First-principles data

RaAs2O6 (space group P-31m), +1.6% uniaxial strain along [1-100] by HSE -> average Poisson strain -0.451 %
monoclinic TaRb3SeTe3 (space group Cm), Cm site ordering, fraction of unlike pairs = 47% by HSE -> formation energy -0.99 eV atom⁻¹
CI2Se4 (space group Pna21), at 4 GPa by r²SCAN+D3(BJ) -> V/N 25.2 Å³/atom
monoclinic NiIrMo (space group P2_1/m), (001) biaxial strain, ε = -1% by DFT-LDA -> density of electronic states g(E) within roughly 0.2 eV on either side of the Fermi level 0.748 states/eV per atom
Al6As5Sb (space group P3m1) by DFT-LDA -> calculated band gap 0.48 eV
YFe2GeP (space group I4mm), +1.2% uniaxial strain along [110] by MACE-MPA-0 (machine-learned potential) -> V/N 14.8 Å³/atom
cubic SiO2 (space group Fd-3m), uniaxially strained by +4.5% along [111], zero transverse strain by MACE-MPA-0 (machine-learned potential) -> E_strained − E_unstrained 27.20 meV/atom, uniaxial stress σ (positive in tension) 10.95 GPa
trigonal Al3In3As2Sb4 (space group P3m1) by r²SCAN -> volumetric mass density 4.888 g/cm^3, ⟨dNN⟩ 2.637 angstrom, a-axis lattice constant 4.385 angstrom, c 21.68 angstrom, mean In-site bond distance (CN = 4) 2.723 angstrom
CO2-III (space group Cmce), external pressure of 6 GPa by r²SCAN+D3(BJ) -> me* 1.15 m₀
tetragonal TaScMg (space group I4mm) by HSE -> density of electronic states g(E) within roughly 0.2 eV on either side of the Fermi level 0.322 states/eV per atom, ⟨vF⟩ 3.939 10⁵ m/s
rhombohedral Cd4STe3 (space group R3m) by GGA-PBEsol -> V/N 31.7 Å³/atom
tetragonal Nb2La2CaO9 (space group I4/mmm) by HSE -> calculated lowest direct band-gap energy E_dir 3.275 eV
orthorhombic Cu2CaO3 (space group Pmmn), uniaxial [100] strain of +3% by HSE -> calculated band gap 0.00 eV
rhombohedral Nb5TiB3 (space group R3) by RPA@r²SCAN -> formation energy -0.31 eV atom⁻¹
cubic Rh4Zr4Sb3As (space group P-43m) by HSE (remark: doubtful) -> me* 1.62 m₀
HfTeHI (space group R3m), +2.25% shear strain between [1-100] and [0001] by SOGGA11 -> calculated band gap 1.69 eV
wurtzite HgS by HSE -> V/N 26.1 Å³/atom [experimental value: HgS (F-43m): volume = 25.05 Å³/atom (diffraction)]
cubic CaGeS2 (space group Fd-3m) by DD-PBE0 -> strong-absorption onset (α = 10 μm⁻¹) 3.103 eV, R(589 nm) 27.25 %, n(589 nm) 3.184, extinction coefficient at 589 nm 0.000, n(193 nm) 1.728, extinction coefficient at 193 nm 2.966
rhombohedral Al3Ga4P6As (space group R3m), (10-10) biaxial strain, ε = +0.5% by r²SCAN -> hole eff. mass (directional harmonic avg.) 0.350 m₀, E_strained − E_unstrained 0.541 meV/atom, mean in-plane stress (negative in compression) 0.901 GPa
monoclinic GeMoSe3Te (space group Pm) by DFT-LDA -> formation energy -0.15 eV atom⁻¹
rhombohedral Bi2In3Au9Sb (space group R3), external pressure of 2 GPa by GGA-PBEsol -> calculated band gap 0.00 eV
trigonal Cd5SrP4 (space group P-3m1) by optB86b-vdW -> density of electronic states g(E) within roughly 0.2 eV on either side of the Fermi level 0.105 states/eV per atom
monoclinic GaAlFe4La4 (space group C2) by GGA-PBEsol -> mean first-shell distance ⟨R⟩ for the Fe site 2.747 angstrom
orthorhombic MgHg3S2Se2 (space group Cmm2) by GGA-PBEsol -> bulk modulus 54 GPa
K2GeBr6 (space group I4/m) by GGA-PBEsol -> V/N 30.1 Å³/atom
tetragonal Sn3Cd2CuO6 (space group P4mm) by r²SCAN+rVV10 -> volumetric mass density 6.363 g/cm^3, ⟨dNN⟩ 2.142 angstrom, a-axis lattice constant 3.867 angstrom, c 12.93 angstrom, mean Cu-site bond distance (CN = 4) 1.947 angstrom
rhombohedral LaFI2 (space group R3m) by DD-RSH-CAM -> calculated lowest direct band-gap energy E_dir 4.587 eV
trigonal Mn6SSe4Te (space group P3m1) by MACE-MPA-0 (machine-learned potential) -> formation energy -0.38 eV atom⁻¹
Ag2LiSbS4 (space group I-42m) by GGA-PBEsol -> second-order elastic constant C13 42.41 GPa, second-order elastic constant C33 62.52 GPa, second-order elastic constant C44 19.55 GPa, Poisson's ratio (Hill) 0.375, polycrystalline longitudinal sound velocity 3.783 km/s, aggregate shear-wave velocity VS 1.693 km/s
Ge3Si (space group P21/m) by GGA-PBEsol -> V/N 22.2 Å³/atom
cubic InRhRuHf (space group P-43m) by MACE-MPA-0 (machine-learned potential) -> bulk modulus 178 GPa
alpha-UH2O4, (100) biaxial strain, ε = +2% by HSE -> calculated lowest direct band-gap energy E_dir 4.004 eV, hole eff. mass (directional harmonic avg.) 1.323 m₀